Simulation summary

Hf3GeO8 in P-43m by optB88-vdW → volume 11 Å³/atom
NiCoSi4 in P4/mmm, +2% biaxial strain in the (001) plane by GFN1-xTB (tight binding) (remark: without LO-TO splitting) → highest zone-center phonon frequency 340 cm-1
ordered Ba0.5Ca0.5TiO3 in Pmm2 by r2SCAN → lattice constant a 3.907 Å, lattice constant b 7.803 Å, lattice constant c 4.044 Å, density 4.972 g/cm³, mean distance to the nearest neighbour 2.041 Å, shortest distance from O to its first shell of neighbours 1.829 Å
Na2H2OTe in Pm, -3% uniaxial strain along [010] by GW (G₀W₀@PBEsol) → theoretical band gap 3.2 eV
SnGaFe6 in P-6m2 by PET-OMat-S (machine-learned potential) → elastic constant C44 51.03 GPa
SnMg in R-3m by PET-OMat-S (machine-learned potential) (remark: doubtful: it relaxed to a cell whose proportions differ from the given one's by over 8%) → lowest optical phonon at the zone centre (negative if imaginary) 79.36 cm⁻¹
ordered PbS0.25Se0.25Te0.5 in R3m, +1% biaxial strain in the (0001) plane by mBJ (remark: doubtful) → hole mass (harmonic mean over directions) 0.131 m_e
ordered Si0.5Sn0.5 in P6_3/mmc by PBEsol (remark: doubtful) → mean Fermi velocity 9.868 10⁵ m/s, energy relative to the P-3m1 structure 98.57 meV/atom
HfTi3CN3 in R3m by r2SCAN → lattice constant a 3.073 Å, lattice constant c 30.00 Å, density 7.638 g/cm³, mean distance to the nearest neighbour 2.155 Å, shortest distance from N to its first shell of neighbours 2.130 Å, longest distance from N to its first shell of neighbours 2.211 Å
AsNbTe4, atomically thin sheet by HSE06 → theoretical band gap 0.0 eV
Ga3N2P in P3m1, -1% biaxial strain in the (0001) plane by PBEsol → strain normal to the (0001) plane 0.526 %
HfTiSi2 in Cmmm by PET-OMAD-S (machine-learned potential) → volume 16 Å³/atom
ordered Mg0.5Cd0.5Te in R3m, +1.5% biaxial strain in the (0001) plane by PBEsol → lattice constant a 4.647 Å, lattice constant c 22.06 Å, density 4.733 g/cm³, mean distance to the nearest neighbour 2.803 Å, shortest distance from Te to its first shell of neighbours 2.793 Å, longest distance from Te to its first shell of neighbours 2.833 Å
NiPtCd2Al8 in P2/m, +1.5% biaxial strain in the (001) plane by PBEsol → lattice constant a 7.416 Å, lattice constant b 4.244 Å, lattice constant c 7.426 Å, density 5.243 g/cm³, mean distance to the nearest neighbour 2.480 Å, shortest distance from Pt to its first shell of neighbours 2.461 Å
aluminium nitride in Fm-3m by rSCAN → volume 8 Å³/atom; vs observed: AlN (P63mc): volume = 10.43 Å³/atom (diffraction)
ordered Sn0.25Si0.75O2 in Immm by PBEsol → static dielectric constant 27
GaSc3N4 in P-43m by PBE → Poisson's ratio (Hill average) 0.352, longitudinal speed of sound in a polycrystal 7.260 km/s, transverse speed of sound in a polycrystal 3.468 km/s, elastic Debye temperature 482.3 K
CrB-type strontium monosilicide by r2SCAN → theoretical band gap 0.0 eV
Ni3CoSi8 in Cmmm, +3% uniaxial strain along [010] by LDA → density of states within about 0.4 eV of the Fermi level 0.214 states/eV per atom
IrNaSi3 in I4mm by PBEsol → formation energy -0.3 eV/atom
hexagonal lanthanum(III) oxide in P-3m1, +0.8% biaxial strain in the (0001) plane by r2SCAN → strain normal to the (0001) plane -1.027 %
PtMoSeTe3 in P3m1 by HSEsol → theoretical band gap 0.0 eV
alpha-gallia by r²SCAN+D3(BJ) → mean electron effective mass 0.25 m_e; vs observed: Ga2O3 (alpha (corundum, rhombohedral), R-3c): electron mass = 0.297 m_e (film, in the basal plane, infrared ellipsometry)
Y2SiWO8 in I-4, +1.5% uniaxial strain along [001], other dimensions held by PBEsol (remark: doubtful) → hole mass (harmonic mean over directions) 3.528 m_e
AlGa3In2As6 in P1, -1.2% biaxial strain in the (001) plane by PET-OMAD-S (machine-learned potential) → volume 24 Å³/atom
Te6O11Br2 in Cmcm by rev-vdW-DF2 → theoretical band gap 2.6 eV
CuPt-ordered In0.5Ga0.5Sb in R3m, -1% uniaxial strain along [0001] by PBE → energy relative to the unstrained cell 0.790 meV/atom, uniaxial stress, positive in tension -0.719 GPa
InHf3N4 in Pm-3m by r2SCAN → formation energy -1.3 eV/atom
Ga2CaAs2 in R-3m, +1% uniaxial strain along [11-20] by PBE → volume 24 Å³/atom
ordered Ge0.5Si2.5N4 in Pm, +2% uniaxial strain along [100], other dimensions held by PBE (remark: doubtful) → energy relative to the unstrained cell 4.757 meV/atom
Li3Ga in Fm-3m by PBEsol (remark: doubtful) → mean distance to the nearest neighbour 2.721 Å, lattice constant a 6.284 Å, mean distance from the Ga site to its 12 nearest neighbours 2.862 Å
Y3Si2Br in P-3m1 by PET-OMAD-S (machine-learned potential) → shear modulus (Hill average) 32.20 GPa, Young's modulus (Hill average) 77.60 GPa, elastic constant C11 88.44 GPa, elastic constant C12 22.27 GPa, elastic constant C13 24.53 GPa, elastic constant C33 75.42 GPa